Computed values

- RuCo2Ni2RhAl6 [Pmm2]: PBEsol+SOC net magnetic moment μ 0.06 Bohr magnetons per atom
- Mo4S6TeSe [P1]: BEEF-vdW (remark: doubtful: it includes the strain energy of another functional's geometry) Mo2S3Te–Mo2S3Se mixing energy (Cm endmembers as reference) -0.433 meV per atom
- Cd3S2Te [P63mc], (10-10) surface, 11.1 Å film: HISS calculated minimum direct energy gap 1.827 eV
- SnGe [P63mc], (10-10) surface, 3.7 Å film, hydrogen-capped: DFT-HSE06 calculated bandgap energy 1.82 eV
- Ti3Nb3Ir2 [R32], neutral Nb-on-Ir antisite, 32-atom cell: DFT-HSE06 density of states N(E) averaged over approximately E_F ± 0.4 eV 0.692 states/eV per atom
- MgZnSi2O6 [C2/c], (110) surface, 12.9 Å film: DFT-PBEsol calculated minimum direct energy gap 3.365 eV
- Y6CSe5 [C2/m]: r2SCAN+SOC density of states N(E) averaged over approximately E_F ± 0.4 eV 0.394 states/eV per atom
- MgHg3S4 [P-4m2]: DFT-HSE06 a-axis length 4.157 angstrom, calculated density 6.226 g cm⁻³, average nearest-neighbor distance ⟨d_NN⟩ 2.525 angstrom, mean interatomic distance between mercury and its 4 nearest neighbouring atoms 2.565 angstrom
- Nb10PtAu [P-1]: SevenNet-0 (machine-learned potential) enthalpy of formation -0.14 eV per atom
- SrMg2PtGe [I4mm], neutral Sr-site vacancy (V_Sr), 25-atom cell: r2SCAN-L density of states N(E) averaged over approximately E_F ± 0.4 eV 0.472 states/eV per atom
- Sn2GeS3, isolated sheet: PBE0@PBE ionization potential 5.22 eV
- Zr2MoSi2 [P4/mbm]: DFT-PBEsol average volume per atom 16.7 Å^3/atom
- Li2BaAs2 [I4/mmm]: DFT-HSE06 enthalpy of formation -0.99 eV per atom
- WSTe, Bi replacing Te (Bi_Te) in a sheet, 1 in 12: DFT-PBEsol substitution energy 1.56 eV
- Li2TlCl3 [Immm], (010) surface, 7.7 Å film: r2SCAN+SOC calculated bandgap energy 3.32 eV
- rorisite (CaFCl), Se replacing Cl (Se_Cl), under +1.2% of biaxial strain in the (001) plane, 1 in 8: GW (G0W0 from r2SCAN) calculated width of the largest electronic gap close to E_F 4.438 eV, calculated energy separation between the highest filled and lowest empty states 2.860 eV
- TaPd2 [Immm], (100) surface, 7.1 Å film: rev-vdW-DF2 (remark: doubtful: it includes the strain energy of another functional's geometry) surface energy γ 2.54 J/m2
- SrAuBi2 [P4/nmm]: DFT-r2SCAN density of states N(E) averaged over approximately E_F ± 0.2 eV 0.518 states/eV per atom
- Pd2Al [I4/mmm]: PET-MAD-S 1.6 (machine-learned potential) average volume per atom 14.4 Å^3/atom
- KRb3Te2Br8I4 [Pm]: DFT-HSE06 enthalpy of formation -1.07 eV per atom
- Cd2SnSe3S [P1]: DFT-HSE06 electron effective mass 0.17 m_0
- beta-Po, (10-10) surface, 12.4 Å film: DFT-r2SCAN (remark: doubtful) surface energy γ 0.12 J/m2
- KTlSe2 [I4/mcm], (100) surface, 12.0 Å film: DFT-r2SCAN ionization potential 5.87 eV
- Sr2SnO4 [Cmce], Sc replacing Sn (Sc_Sn), 16.7% Sc: DFT-HSE06 calculated width of the largest electronic gap close to E_F 4.031 eV, calculated energy separation between the highest filled and lowest empty states 0.709 eV, net magnetic moment of the simulation cell (spin only) 1 μ_B, maximum site-projected spin moment 0.392 μ_B [expt.: undoped Sr2SnO4 (Cmce): optical gap 4.6 eV (roughly, at an unstated temperature, by optical absorption)]
- Sc2Sb, (101)-oriented film, about 7 Å thick, with Y for the outermost Sc: DFT-HSE06 vacuum work function 3.09 eV
- CsRbMgCrH6 [P3m1]: DFT-PBEsol bulk modulus B 20 GPa
- In2S5 [Cc], neutral native S interstitial (S_i), 28-atom cell: DFT-r2SCAN calculated width of the largest electronic gap close to E_F 1.300 eV, calculated energy separation between the highest filled and lowest empty states 1.300 eV
- FrAt [Pm-3m]: DFT-HSE06 enthalpy of formation -1.73 eV per atom
- Ca2BN2F [Pnma]: r2SCAN+D4 calculated bandgap energy 3.44 eV
- WPd4 [I4/m], (001) surface, 3.8 Å film: DFT (LDA) density of states N(E) averaged over approximately E_F ± 0.2 eV 1.056 states/eV per atom
- CsKZnSn [Ama2]: PET-OMAD-S (machine-learned potential) (remark: without LO-TO splitting) maximum zone-center phonon frequency (no LO-TO splitting) 234 cm^-1
- BaPd5Ga2 [Immm], (010) surface, 10.6 Å film: DFT-PBEsol surface energy γ 1.34 J/m2